Computed values

[SevenNet-l3i5 (machine-learned potential)] W2Co3Cu (R-3m), in the Nb2Co3Cu lattice (remark: without LO-TO splitting): highest optical phonon frequency at Γ = 335 cm-1
[GGA-PBEsol] AgLiSn2Br6 (R3), on the lattice of NaLiSn2Br6 (remark: without LO-TO splitting): highest optical phonon frequency at Γ = 202 cm-1
[GGA-PBEsol] BaSrHgAs2 (Cmc21) (remark: without LO-TO splitting): highest optical phonon frequency at Γ = 169 cm-1
[PET-OMat-S (machine-learned potential)] Cu4SnSb (P4/mmm) (remark: without LO-TO splitting): highest optical phonon frequency at Γ = 199 cm-1
[DFT-LDA] InSiTe3 (P-31m), -2.4% [1-100] uniaxial strain (remark: without LO-TO splitting): highest optical phonon frequency at Γ = 490 cm-1
[B3LYP+SOC] RbAlPH (P63mc), +1.5% biaxial strain in the (0001) plane (remark: without LO-TO splitting): highest optical phonon frequency at Γ = 1679 cm-1
[rev-vdW-DF2] WC-type ruthenium monoboride, biaxially strained by +2.4% in the (11-20) plane (remark: without LO-TO splitting): highest optical phonon frequency at Γ = 505 cm-1
[HSE06 hybrid DFT] ZnSiN2 (zinc silicon nitride) (I-42d), biaxially strained by +2% in the (110) plane (remark: without LO-TO splitting): highest optical phonon frequency at Γ = 877 cm-1
[SevenNet-l3i5 (machine-learned potential)] Ca2ZnO3 (P21/m) (remark: without LO-TO splitting): highest optical phonon frequency at Γ = 505 cm-1
[GGA-PBEsol] CuZn3Te4 (P-43m), +2% biaxial strain in (110), no Poisson relaxation (remark: without LO-TO splitting): highest optical phonon frequency at Γ = 175 cm-1
[r2SCAN meta-GGA] Ta4CuAg2 (Cmmm) (remark: without LO-TO splitting): highest optical phonon frequency at Γ = 309 cm-1
[PET-OMat-S (machine-learned potential)] BaTl2S4 (Cccm) (remark: without LO-TO splitting): highest optical phonon frequency at Γ = 304 cm-1
[PET-MAD-S 1.6 (machine-learned potential)] MgInAlSe4 (I-4) (remark: without LO-TO splitting): highest optical phonon frequency at Γ = 366 cm-1
[GGA-PBEsol] Ra2LaSbO6 (R-3), -1.5% [11-20] uniaxial strain (remark: without LO-TO splitting): highest optical phonon frequency at Γ = 707 cm-1
[GGA-PBEsol] WAl2Cu (P4/mmm) (remark: without LO-TO splitting): highest optical phonon frequency at Γ = 299 cm-1
[PET-OMAD-S (machine-learned potential)] ZnPd2In (Fm-3m) (remark: without LO-TO splitting): highest optical phonon frequency at Γ = 177 cm-1
[MACE-MPA-0 (machine-learned potential)] PrYO2 (R-3m) (remark: without LO-TO splitting): highest optical phonon frequency at Γ = 570 cm-1
[HSE06 hybrid DFT] MgScTi (P3m1) (remark: without LO-TO splitting): highest optical phonon frequency at Γ = 259 cm-1
[r²SCAN+D3(BJ)] AsSeCl (P3m1), 2 GPa (remark: without LO-TO splitting): highest optical phonon frequency at Γ = 288 cm-1
[SevenNet-0 (machine-learned potential)] B2 nickel monoaluminide (remark: without LO-TO splitting): highest optical phonon frequency at Γ = 219 cm-1
[DFT-LDA] TiTe2 (titanium ditelluride) (Fd-3m) (remark: without LO-TO splitting): highest optical phonon frequency at Γ = 259 cm-1
[PET-OMAD-S (machine-learned potential)] MgNbSb (P4/nmm) (remark: without LO-TO splitting): highest optical phonon frequency at Γ = 254 cm-1
[r2SCAN meta-GGA] CsRbIn2Br6 (Cm) (remark: without LO-TO splitting): highest optical phonon frequency at Γ = 230 cm-1
[GGA-PBEsol] LaScIn2O6 (R-3), -0.8% [11-20] uniaxial strain (remark: without LO-TO splitting): highest optical phonon frequency at Γ = 584 cm-1
[GGA-PBEsol] AlN (aluminum nitride) (F-43m), -3% [110] uniaxial strain, lateral dimensions fixed (remark: without LO-TO splitting): highest optical phonon frequency at Γ = 686 cm-1; vs expt.: AlN (F-43m): highest zone-centre phonon = 646 cm⁻¹ (film, infrared spectroscopic ellipsometry)
[rVV10] SnBr2 (C2/m), at 8 GPa (remark: without LO-TO splitting): highest optical phonon frequency at Γ = 177 cm-1
[GGA-PBEsol] Mn2CoSn (F-43m), biaxially strained by -1% in the (111) plane (remark: doubtful; without LO-TO splitting): highest optical phonon frequency at Γ = 255 cm-1
[r2SCAN meta-GGA] rhombohedral potassium niobate, +1.5% [1-100] uniaxial strain, lateral dimensions fixed (remark: without LO-TO splitting): highest optical phonon frequency at Γ = 593 cm-1; vs expt.: unstrained KNbO3 (R3m): highest zone-centre phonon = 600 cm⁻¹ (A1(TO) frequency)
[PET-MAD-S 1.6 (machine-learned potential)] Pd4Si (Cmmm) (remark: without LO-TO splitting): highest optical phonon frequency at Γ = 350 cm-1
[PET-MAD-S 1.6 (machine-learned potential)] WTi3 (Cmmm) (remark: without LO-TO splitting): highest optical phonon frequency at Γ = 207 cm-1
[GGA-PBEsol] Cd4SSeTe2 (Pmm2) (remark: without LO-TO splitting): highest optical phonon frequency at Γ = 195 cm-1
[GGA-PBEsol] CaV2PdO8 (P-3) (remark: without LO-TO splitting): highest optical phonon frequency at Γ = 968 cm-1